At the G0W0@r2SCAN level, trigonal CaMg₄P₄Zn (space group P3m1) (start: r²SCAN) shows a smallest direct quasiparticle gap from G0W0 on top of r2SCAN of 2.63 eV and a smallest vertical gap minus band gap by single-shot GW on r2SCAN orbitals of 0.27 eV.

According to G0W0@r2SCAN, cubic GeO₆Se₂ (space group Pa-3) has a smallest direct quasiparticle gap from G0W0 on top of r2SCAN of 5.99 eV and a smallest vertical gap minus band gap by single-shot GW on r2SCAN orbitals of 0.03 eV. In the lab, GeO6Se2 (P21/c) shows a band gap of 5.27 eV (powder, optical diffuse reflectance).

According to G0W0@r2SCAN, orthorhombic BrClCo₂S₂ (space group Pmm2) has a smallest direct quasiparticle gap from G0W0 on top of r2SCAN of 0.57 eV and a smallest vertical gap minus band gap by single-shot GW on r2SCAN orbitals of 0.00 eV.

According to G0W0@r2SCAN, orthorhombic magnesium silicon arsenide (space group Pna2₁) has a smallest direct quasiparticle gap from G0W0 on top of r2SCAN of 2.62 eV and a smallest vertical gap minus band gap by single-shot GW on r2SCAN orbitals of 0.21 eV. In the lab, MgSiAs2 (I-42d) shows a band gap of 1.83 eV.

According to G0W0@r2SCAN, cubic Ge₃O₈Zn₂ (space group P4₃32) has a smallest direct quasiparticle gap from G0W0 on top of r2SCAN of 5.33 eV and a smallest vertical gap minus band gap by single-shot GW on r2SCAN orbitals of 0.07 eV.

According to G0W0@r2SCAN, RbAs (space group P21/c) (start: r²SCAN) has a smallest direct quasiparticle gap from G0W0 on top of r2SCAN of 1.76 eV and a smallest vertical gap minus band gap by single-shot GW on r2SCAN orbitals of 0.07 eV.

At the G0W0@r2SCAN level, La2GeI2 (space group P-3m1) (start: r²SCAN) shows a smallest direct quasiparticle gap from G0W0 on top of r2SCAN of 0.67 eV and a smallest vertical gap minus band gap by single-shot GW on r2SCAN orbitals of 0.11 eV.

At the G0W0@r2SCAN level, trigonal disodium tetrafluoroberyllate (space group P-3m1) shows a smallest direct quasiparticle gap from G0W0 on top of r2SCAN of 12.12 eV and a smallest vertical gap minus band gap by single-shot GW on r2SCAN orbitals of 0.03 eV.

According to G0W0@r2SCAN, arsenopyrite-type RuSbTe (space group P21/c) (start: r²SCAN) has a smallest direct quasiparticle gap from G0W0 on top of r2SCAN of 1.29 eV and a smallest vertical gap minus band gap by single-shot GW on r2SCAN orbitals of 0.14 eV. When it is measured, the band gap is 0.5 eV (thermal gap, from data above 500 K, resistivity vs temperature).

According to G0W0@r2SCAN, rhombohedral Ba₃Lu₂O₆ (space group R-3c) (start: r²SCAN) has a smallest direct quasiparticle gap from G0W0 on top of r2SCAN of 5.41 eV and a smallest vertical gap minus band gap by single-shot GW on r2SCAN orbitals of 0.00 eV.

According to G0W0@r2SCAN, BPO4 (space group Pc) has a smallest direct quasiparticle gap from G0W0 on top of r2SCAN of 11.17 eV and a smallest vertical gap minus band gap by single-shot GW on r2SCAN orbitals of 0.24 eV.